First-principles data

Q: What does r2SCAN give for La2YIn3SeS5 [Cm]?
A: The ΔE_f is -1.6 eV atom⁻¹.

Q: What does HISS give for a neutral native Al interstitial in LaPt3Al2 [P6/mmm] (supercell of 36 atoms)?
A: The D(E) averaged from about 0.4 eV below to about 0.4 eV above E_F is 0.292 states/eV per atom.

Task: estimate the TASK result for the (010) MgHgS2 surface [Pmc21] (14.0 Å thick layer).
Answer: electron affinity 4.0 eV

Q: What does MS-PBEl give for the (110) surface of Pt4Pd4Bi [I4/mmm] (12.0 Å film)?
A: The work function Φ is 5.3 eV.

Task: estimate the MACE-MPA-0 (machine-learned potential) result for a neutral vacancy on the Al sublattice in LaAl2Si2 [I4/mmm] (45-atom supercell, elemental reference states).
Answer: energy of formation 0.0 eV

Q: What does SOGGA give for HfZr5Cu10 [I4/mmm]?
A: The D(E) averaged from about 0.4 eV below to about 0.4 eV above E_F is 0.636 states/eV per atom.

Q: What does r2SCAN give for the (11-20) wurtzite MnTe surface (8.9 Å thick layer) (remark: not the ground state)?
A: The calculated band-gap energy is 0.8 eV.
In experiments on MnTe (P63mc), the band gap is 2.5 eV (film, 100 nm, Tauc plot from transmittance and reflectance).

Q: What does r²SCAN+rVV10 give for the (100) NbPt6Ni2 surface [C2/m] (11.0 Å thick layer)?
A: The work function Φ is 5.2 eV.

Q: What does PBEsol give for Ti3Nb2 [I4/mmm]?
A: The single-crystal elastic constant C33 is 194.4 GPa, the single-crystal elastic constant C44 is 15.18 GPa, the isotropic Poisson ratio (VRH) is 0.415, the v_L (polycrystal) is 5.120 km s⁻¹, the shear sound speed (polycrystalline) is 1.954 km s⁻¹ and the elastic-constant Debye temperature T_D is 257.6 K.
In the lab, Ti0.6Nb0.4 (alloy, Im-3m) shows a Debye temperature of 224 K (calorimetric, read from smoothed curve through measured data, low-temperature specific heat).

Task: estimate the r2SCAN result for the (110) surface of AgAuSn [F-43m] (13.6 Å film).
Answer: specific surface energy 0.7 J/m2

Task: estimate the r2SCAN result for neutral antisite Mg on the Ca sublattice in CaMg2La [Fm-3m] (32-atom supercell, elemental reference states).
Answer: energy of formation 0.2 eV

Q: What does PBEsol give for an As-on-Se substitution in BaAl2S2Se2 [Cccm] (doped with 25% arsenic)?
A: The total magnetic moment per cell is 1 μB and the highest spin moment of any atom is 0.368 μB.

Q: What does HSE06 give for the (001) KTcO3 surface [P21/m] (19.6 Å thick layer)?
A: The calculated E_g^dir is 2.521 eV.

Q: What does PBEsol give for the (100) surface of Sr2Ir2Si [C2/c] (9.6 Å film)?
A: The D(E) averaged from about 0.2 eV below to about 0.2 eV above E_F is 0.722 states/eV per atom.

Task: estimate the PBEsol result for a neutral vacancy on the Nb sublattice in Ta3Nb2N5 [P-6m2] (40-atom supercell, elemental reference states).
Answer: energy of formation 4.0 eV

Task: estimate the r²SCAN+SOC result for an atomically thin sheet of TaMoS2Se2 (remark: doubtful).
Answer: work function Φ 6.0 eV

Task: estimate the optB88-vdW result for an atomically thin sheet of AuHS [Aem2] (layer number N = 1).
Answer: E_vac − E_VBM 4.9 eV

Task: estimate the HSE12+SOC result for the (10-10) Hf2VN3 surface [P-3m1] (8.1 Å thick layer) (remark: doubtful).
Answer: D(E) averaged from about 0.2 eV below to about 0.2 eV above E_F 0.168 states/eV per atom

Q: What does r2SCAN give for the (001) surface of RhNbO4 [P2/c] (10.2 Å film)?
A: The E_vac − E_VBM is 6.1 eV.

Q: What does vdW-DF2 give for the (110) V2CrMn surface [Fm-3m] (8.1 Å thick layer)?
A: The D(E) averaged from about 0.2 eV below to about 0.2 eV above E_F is 1.063 states/eV per atom.

Q: What does evGW0@r²SCAN give for a neutral vacancy on the H sublattice in Li4HF3 [Pm-3m] (supercell of 32 atoms) (remark: doubtful)?
A: The calculated maximum gap around the Fermi energy is 4.838 eV.

Task: estimate the HISS result for a sheet of GaS2 [P-1] (2 layers).
Answer: E_vac − E_VBM 6.1 eV

Q: What does r2SCAN give for Sr substituting for Ca in CaSc2Pt3 [P4/mmm] (1 in 4)?
A: The D(E) averaged from about 0.4 eV below to about 0.4 eV above E_F is 0.488 states/eV per atom.

Q: What does PET-OMat-S+D3(BJ) (machine-learned potential) give for neutral antisite S on the Te sublattice in Hf3S5Te [P31m] (54-atom supercell, elemental reference states)?
A: The energy of formation is -1.4 eV.

Task: estimate the r2SCAN result for a film with its surfaces parallel to the (110) planes of Pt3Cu (film thickness ~10 Å, {100}-oriented with respect to the parent cubic axes, Ni in place of the outermost Pt).
Answer: net magnetic moment μ 0.4 μB/atom

Task: estimate the MS-PBEl result for the (010) AuSb surface [Pnma] (7.6 Å thick layer).
Answer: D(E) averaged from about 0.4 eV below to about 0.4 eV above E_F 0.417 states/eV per atom

Task: estimate the PBEsol result for K2Sc2TeSeS2 [Cm].
Answer: v_L (polycrystal) 4.580 km s⁻¹, shear sound speed (polycrystalline) 2.664 km s⁻¹ and elastic-constant Debye temperature T_D 300.3 K

Q: What does r2SCAN give for the (110) HfCoNiIn surface [F-43m] (6.6 Å thick layer)?
A: The D(E) averaged from about 0.2 eV below to about 0.2 eV above E_F is 0.436 states/eV per atom, the spin polarization near E_F is 2.38 % and the highest spin moment of any atom is 1.562 μB.

Q: What does r2SCAN give for Cd4LaZn [Pmma]?
A: The mean atomic volume is 23 Å^3/atom.

Q: What does HLE16 give for a neutral Se-on-S antisite in a sheet of ZnPSeS2 (30-atom cell)?
A: The E_vac − E_VBM is 7.5 eV.

Q: What does HSE06 give for Cd substituting for Ge in GeSe2 [I-42d] (1 in 16)?
A: The calculated maximum gap around the Fermi energy is 2.184 eV.
Measurements on undoped GeSe2 (amorphous) find an optical gap of 2.2 eV (optical absorption).

Q: What does PBEsol give for Tl2AlGaSe4 [I-42m]?
A: The density ρ is 6.763 g cm⁻³, the mean NN distance is 2.618 angstrom, the unit-cell parameter a is 7.964 angstrom, the lattice constant c is 6.358 angstrom, the average distance from Ga to its 4 nearest neighbors is 2.448 angstrom and the average distance from Al to its 4 nearest neighbors is 2.427 angstrom.